When monoclinic Fe3CoNi2 (space group No. 12) (+1% uniaxial strain along [001]) is calculated with EAM (force field), the energy difference ΔE with respect to the unstrained lattice is 0.268 meV/atom and the σ (uniaxial, tension positive) is 0.720 GPa.
We ran DFT (LDA) on La2ZnZrO6 (space group R-3) and found that its hole effective mass (harmonic mean over directions) is 0.948 mₑ.
We ran DFT-r2SCAN on KAlF4 (space group I-4m2) and found that its crystallographic density Dx is 2.599 g/cc, its average nearest-neighbor distance is 1.866 Å, its lattice parameter a is 7.148 Å, its cell length c is 3.554 Å and its mean Al-site bond distance (CN = 4) is 1.692 Å.
We ran DFT (LDA) on AgCu2Al (space group F-43m) and found that its electronic density of states near the Fermi level (within about 0.2 eV) is 0.259 states/eV per atom and its average electron speed at the Fermi level is 12.48 10⁵ m/s.
When LiZrPt2 (space group Fm-3m) (at 2 GPa) is calculated with DFT-PBEsol, the electronic density of states near the Fermi level (within about 0.2 eV) is 0.470 states/eV per atom and the average electron speed at the Fermi level is 7.546 10⁵ m/s.
We ran PET-MAD-S 1.6 (machine-learned potential) on HgZnSSe (space group P3m1) (+0.8% biaxial strain in the (0001) plane) and found that its wavenumber of the lowest-lying optical phonon at the Brillouin zone centre (negative if imaginary) is 18.93 1/cm.
We ran SCAN on orthorhombic MnFePtCo5 (space group No. 47) (+2% uniaxial strain along [010], other dimensions held) and found that its electronic density of states near the Fermi level (within about 0.2 eV) is 0.580 states/eV per atom, its spin polarisation in the vicinity of the Fermi level is -47.85 % and its largest local spin magnetic moment μ_spin is 3.674 μB.
When Cs2LiScCl6 (space group R-3m) is calculated with DFT-PBEsol, the theoretical Eg is 3.8 eV.
We ran DFT-r2SCAN on PdTeSe (space group P3m1) and found that its electronic density of states near the Fermi level (within about 0.2 eV) is 0.424 states/eV per atom and its average electron speed at the Fermi level is 6.337 10⁵ m/s.
We ran PBE+D3(BJ) on trigonal In2PI (space group No. 156) (-0.8% biaxial strain in the (0001) plane) and found that its electronic density of states near the Fermi level (within about 0.4 eV) is 0.192 states/eV per atom, its energy difference ΔE with respect to the unstrained lattice is 0.878 meV/atom and its avg. in-plane stress (+ = tension) is -0.615 GPa.
We ran DFT-PBE on olivine lithium manganese phosphate (-2.4% biaxial strain in the (001) plane) and found that its hole effective mass (harmonic mean over directions) is 2.399 mₑ, its largest local spin magnetic moment μ_spin is 4.518 μB, its energy difference ΔE with respect to the unstrained lattice is 8.173 meV/atom and its avg. in-plane stress (+ = tension) is -4.673 GPa. In experiments on unstrained LiMnPO4 (olivine, Pnma), the ordered moment is 5.2 μB (for Mn, neutron diffraction).
We ran DFT-PBE on cubic tetranickel nitride and found that its magnetic moment is 0.3 μB per atom.
We ran DFT-PBE on rhombohedral Zr2PtNiSn2 (space group No. 160) (-3% uniaxial strain along [1-100]) and found that its theoretical Eg is 0.5 eV.
We ran revPBE+D3(BJ) on orthorhombic AuAg3 (space group No. 59) and found that its electronic density of states near the Fermi level (within about 0.2 eV) is 0.237 states/eV per atom.
We ran DFT-r2SCAN on rhombohedral In2Ga3PAs4 (space group No. 160) and found that its volume per atom is 24 A^3/atom.
When VHfCN (space group P4/mmm) (on the lattice of TiHfCN) is calculated with DFT-r2SCAN, the electronic density of states near the Fermi level (within about 0.2 eV) is 0.422 states/eV per atom, the average electron speed at the Fermi level is 4.031 10⁵ m/s and the spin polarisation in the vicinity of the Fermi level is 65.18 %.
When HfRu2IrO8 (space group P2/m) is calculated with DFT-PBEsol, the volume per atom is 11 A^3/atom.
We ran DFT-PBEsol on trigonal AuBiTe2 (space group No. 156) and found that its enthalpy of formation is 0.1 eV/atom.
We ran MEAM (force field) on tetragonal MnFeCo2 (space group No. 123) and found that its VRH shear modulus G is 56.64 GPa, its isotropic Young's modulus in the Voigt–Reuss–Hill (VRH) scheme is 154.9 GPa, its Hill-averaged Poisson ratio is 0.367, its speed of sound (longitudinal, polycrystalline) is 5.713 km s⁻¹, its transverse acoustic velocity vT in polycrystalline form is 2.618 km s⁻¹ and its Debye characteristic temperature from elastic data is 389.3 K.
When hexagonal molybdenum mononitride (space group No. 194) (+2% biaxial strain in the (0001) plane) is calculated with DFT-r2SCAN (remark: without LO-TO splitting), the maximum zone-center phonon frequency (no LO-TO splitting) is 581 1/cm.
We ran DFT-PBEsol on tetragonal WMoO6 (space group No. 99) (+2% biaxial strain in the (001) plane, other dimensions held) and found that its average nearest-neighbor distance is 1.824 Å and its first-shell Mo bond distance (max.) is 1.920 Å.
We ran PBE+D3(BJ) on trigonal ReSSe (space group No. 164) and found that its DOS(EF) is 0.621 states/eV per atom.
We ran HSE06@PBE on 1T-HfSe2 (space group P-3m1) (-1.5% biaxial strain in the (0001) plane) and found that its theoretical Eg is 0.8 eV. In the lab, unstrained HfSe2 (CdI2-type layered hexagonal, P-3m1) shows a band gap of 1.22 eV (single crystal, 300 K, optical absorption).
When rhombohedral NaLiBi2O6 (space group No. 155) is calculated with DFT-PBEsol (remark: doubtful), the hole effective mass (harmonic mean over directions) is 3.354 mₑ.
We ran DFT-r2SCAN on trigonal InGaN2 (space group No. 156) and found that its enthalpy of formation is -0.3 eV/atom.
We ran DFT-PBE on rhombohedral Al2PSb (space group No. 160) (-2% biaxial strain in the (0001) plane) and found that its volume per atom is 24 A^3/atom.
When HfGe2 (space group Fddd) is calculated with PET-OMAD-S (machine-learned potential), the volume per atom is 17 A^3/atom. Experimentally, HfGe2 (Cmcm) has a volume of 18.03 Å³/atom (diffraction).
We ran PBE0@PBE on trigonal Mo4S3Se5 (space group No. 156) (-0.8% biaxial strain in the (0001) plane) and found that its theoretical Eg is 1.6 eV.
When orthorhombic MoPbS4 (space group No. 65) is calculated with SCAN (remark: doubtful: it includes the strain energy of another functional's geometry), the enthalpy of formation is -0.2 eV/atom.
We ran PBE+D3(BJ) on hexagonal ScNbN2I2 (space group No. 187) (-1.5% uniaxial strain along [0001], other dimensions held) and found that its electronic density of states near the Fermi level (within about 0.2 eV) is 0.581 states/eV per atom, its energy difference ΔE with respect to the unstrained lattice is 1.019 meV/atom and its σ (uniaxial, tension positive) is -1.072 GPa.
We ran DFT-PBE on Ta3Ge2Si4 (space group C2) (+1% uniaxial strain along [100]) and found that its electronic density of states near the Fermi level (within about 0.2 eV) is 0.375 states/eV per atom, its energy difference ΔE with respect to the unstrained lattice is 1.355 meV/atom and its σ (uniaxial, tension positive) is 2.928 GPa.
We ran DFT-PBE on perovskite-type rubidium niobate (space group No. 38) and found that its volume per atom is 15 A^3/atom. As measured, RbNbO3 (Amm2) has a volume of 13.63 Å³/atom (300 K, diffraction).